Simulation summary

| formula | space group | system | theory | remark | result | measured |
|---|---|---|---|---|---|---|
| V2TiS3Se3 | No. 156 | - | HSE06+D3(BJ) | - | calculated band gap 0.00 eV | - |
| ordered HgS0.4Te0.6 | No. 119 | - | HISS | - | calculated band gap 0.17 eV | - |
| KBeAs (potassium beryllium arsenide) | No. 187 | - | r2SCAN | without LO-TO splitting | highest Γ-point phonon frequency 540 1/cm | - |
| wurtzite GaAs | P63mc | -1.5% biaxial strain in the (11-20) plane | GFN1-xTB (tight binding) | - | strain energy per atom 3.713 meV/atom; ⟨σ∥⟩ (tension positive) -1.664 GPa | - |
| zinc-blende BeS | F-43m | +3% biaxial strain in the (001) plane | DD-r2SCANH | - | calculated band gap 4.34 eV | unstrained BeS (F-43m): band gap = 5.5 eV |
| CoPt3 intermetallic | No. 12 | +3.6% isotropic strain within the (001) plane | mBEEF | - | magnetic moment per atom 0.76 μB/atom | unstrained Co0.25Pt0.75 (Pm-3m): saturation moment per atom = 0.61 μB |
| Na2H4O2BrI | No. 25 | - | r2SCAN+D3(BJ)-ATM | - | ΔEf -1.36 eV/atom | - |
| Ni3PdIn8 intermetallic | No. 221 | - | MACE-MPA-0 (machine-learned potential) | - | polycrystalline shear wave velocity 2.006 km s⁻¹; Debye temperature from elastic constants 242.1 K | - |
| MgAuZn intermetallic | No. 6 | with the lattice vectors of MgRhZn | PBEsol | - | density of electronic states g(E) within roughly 0.2 eV on either side of the Fermi level 0.233 states/eV per atom; Drude plasma energy ħω_p averaged over directions 7.107 eV; bulk resistivity × MFP, directional mean 11.32 10⁻¹⁶ Ω m² | - |
| ordered W0.5Mo0.5Ru | No. 139 | - | PBEsol | - | Debye temperature from elastic constants 428.8 K | - |
| SrMgAu2Si2 (strontium magnesium gold silicide) | No. 164 | - | HSEsol | - | lowest zone-center optical phonon frequency (negative if imaginary) 61.61 1/cm | - |
| NiSi (nickel silicide) | No. 194 | - | LDA | - | density of electronic states g(E) within roughly 0.2 eV on either side of the Fermi level 0.424 states/eV per atom; average electron speed at the Fermi level 7.333 10⁵ m/s | - |
| La3Ni2Au | P4/mmm | - | MACE-MPA-0 (machine-learned potential) | - | compression modulus 56 GPa | - |
| RbNaHgF6 | P312 | - | WC | - | density of electronic states g(E) within roughly 0.2 eV on either side of the Fermi level 1.222 states/eV per atom | - |
| Ca2LaTaO6 | R-3 | on the lattice of Sr2LaTaO6 | HSE06 | - | calculated band gap 5.09 eV | - |
| GaLaOSeS | No. 11 | - | MACE-MPA-0 (machine-learned potential) | - | compression modulus 71 GPa | - |
| Pt4Pb intermetallic | No. 87 | - | HSE12s | without LO-TO splitting | highest Γ-point phonon frequency 150 1/cm | - |
| Fe3Se | Cmcm | - | HSE06 | doubtful: the run may have ended in a false, metastable or unconverged electronic or spin state | lowest zone-center optical phonon frequency (negative if imaginary) -388.0 1/cm | - |
| Zr2FeGe (zirconium iron germanide) | No. 11 | - | r2SCAN | - | ΔEf -0.42 eV/atom | - |
| MgSe | R3m | - | r2SCAN | - | lowest zone-center optical phonon frequency (negative if imaginary) 52.81 1/cm; average electronic part of the relative permittivity 4.237; isotropically averaged refractive index n(λ → ∞) 2.058; refractive index difference ne − no 0.015 | MgSe (phase not stated): refractive index = 2.44 (at 589 nm); MgSe (rock-salt, Fm-3m): electronic permittivity = 5.95 |
| BaPdTe (barium palladium telluride) | No. 109 | - | PBEsol | without LO-TO splitting | highest Γ-point phonon frequency 168 1/cm | - |
| Bi2Se3 | P21/m | - | PET-OMat-S (machine-learned potential) | without LO-TO splitting | highest Γ-point phonon frequency 172 1/cm | Bi2Se3 (R-3m): highest zone-centre phonon = 173 cm⁻¹ (Raman) |
| SrSnS2 (strontium tin sulfide) | No. 166 | - | vdW-DF2 | - | mean atomic volume 28.6 Å^3/atom | - |
| IrNi3 intermetallic | No. 221 | - | r2SCAN+rVV10 | - | ΔEf 0.08 eV/atom | - |
| Sc4NbTe4 (scandium niobium telluride) | No. 12 | with the lattice vectors of Sc4SbTe4 | HSE06 | - | density of electronic states g(E) within roughly 0.2 eV on either side of the Fermi level 0.332 states/eV per atom | - |
| ordered In0.125Ga0.875Se0.75S0.25 | No. 156 | at p = 1.5 GPa | HSE06+D3(BJ) | - | calculated Eg (direct) 1.790 eV | - |
| Y2CuAgSn intermetallic | No. 38 | at p = 6 GPa | WC | - | density of electronic states g(E) within roughly 0.2 eV on either side of the Fermi level 0.702 states/eV per atom | - |
| Mo3Ge2Si4 | No. 21 | - | HSE06 | doubtful | reciprocal of the direction-averaged inverse hole effective mass 0.479 m_0 | - |
| Mg2CuAgSb2 (magnesium copper silver antimonide) | No. 115 | - | LDA | - | mean atomic volume 20.3 Å^3/atom | - |
| LaAgCdSb2 (lanthanum silver cadmium antimonide) | No. 156 | at p = 4 GPa | HSE06 | - | calculated band gap 0.44 eV | - |
| ordered SrSn2Te2.5S0.5 | No. 12 | - | r2SCAN | doubtful: the cell and its end members may not have kept one structure | ΔH_mix relative to SrSn2Te3 (Immm) and SrSn2S3 (Immm) 15.82 meV/atom | - |
| Cu3Au-type Pt3V | - | ε_[001] = -3%, uniaxial | MEAM (force field) | - | lowest zone-center optical phonon frequency (negative if imaginary) 129.6 1/cm | - |